Calculated properties

lithium fluoride in Cmc2$_{1}$ by r²SCAN (remark: without LO-TO splitting) → highest zone-center phonon frequency 632 cm-1; vs observed: LiF (Fm-3m): highest zone-centre phonon = 305.2 cm⁻¹